Simulation summary

Task: estimate the PBE result for Ti3Co2Si3 (P6_3/mcm, No. 193).
Answer: largest atomic spin magnetic moment 0.000 Bohr magnetons

Task: estimate the r2SCAN result for Sr3SbFeO6 (R-3c, No. 167).
Answer: largest atomic spin magnetic moment 3.530 Bohr magnetons

Q: What does PBE+U give for Ba3TiV2O9 (P-3m1, No. 164)?
A: The largest atomic spin magnetic moment is 2.230 Bohr magnetons.

Task: estimate the BLYP result for YBiCr2O6 (R3, No. 146) (+3.6% (0001) biaxial strain, out-of-plane dimension fixed).
Answer: largest atomic spin magnetic moment 2.836 Bohr magnetons

Task: estimate the rVV10 result for NiPS3 (C2/m) (+1.5% biaxial strain in the (001) plane).
Answer: largest atomic spin magnetic moment 1.193 Bohr magnetons, strain energy Es 4.402 meV atom⁻¹ and average in-plane normal stress (+ tensile, − compressive) 2.425 GPa
Measurements on unstrained NiPS3 (monoclinic layered honeycomb, C2/m) find an ordered moment of 1.05 μB (for Ni, quoted from earlier experiment).

Task: estimate the r2SCAN result for Mn2V2Ta2O9 (P-3c1).
Answer: largest atomic spin magnetic moment 4.480 Bohr magnetons

Q: What does PBE give for NaMnF4 (P2_1/c, No. 14) (+3% (001) biaxial strain, out-of-plane dimension fixed)?
A: The largest atomic spin magnetic moment is 3.687 Bohr magnetons, the strain energy Es is 4.959 meV atom⁻¹ and the average in-plane normal stress (+ tensile, − compressive) is 2.386 GPa.
In the lab, unstrained NaMnF4 (P21/c) shows an ordered moment of 3.52 μB (for Mn, 4 K, neutron powder diffraction).

Q: What does r2SCAN give for Ag4NiO3 (C2/c, No. 15)?
A: The largest atomic spin magnetic moment is 1.580 Bohr magnetons.

Task: estimate the PBEsol result for CaCoF4 (Cmmm).
Answer: largest atomic spin magnetic moment 2.626 Bohr magnetons

Task: estimate the r2SCAN result for RbGeVO4 (Pna21).
Answer: largest atomic spin magnetic moment 1.820 Bohr magnetons

Q: What does PBEsol give for vanadium disulfide (Pa-3, No. 205) (+2% (001) biaxial strain, out-of-plane dimension fixed)?
A: The largest atomic spin magnetic moment is 1.451 Bohr magnetons and the average in-plane normal stress (+ tensile, − compressive) is 5.314 GPa.

Task: estimate the r2SCAN result for LiCoZr2F11 (C2/m, No. 12).
Answer: largest atomic spin magnetic moment 2.790 Bohr magnetons

Task: estimate the PBE+U result for CrVOF5 (P1, No. 1).
Answer: largest atomic spin magnetic moment 2.880 Bohr magnetons

Task: estimate the PBE+U result for Rb2Co3O4 (C2/c).
Answer: largest atomic spin magnetic moment 2.620 Bohr magnetons

Task: estimate the vdW-DF-C09 result for chromium tantalate (Pmn2_1, No. 31) (magnetic ordering: ferromagnetic).
Answer: largest atomic spin magnetic moment 2.763 Bohr magnetons

Task: estimate the PBE result for BaPbFeBiO6 (F-43m, No. 216) (ferromagnetic (001) sheets with alternating magnetization).
Answer: largest atomic spin magnetic moment 2.576 Bohr magnetons